YbPt (Pm-3m, no. 221) / PBEsol / average volume per atom 18.7 A^3/atom [measured: YbPt (Pnma): volume = 20.63 Å³/atom (diffraction)]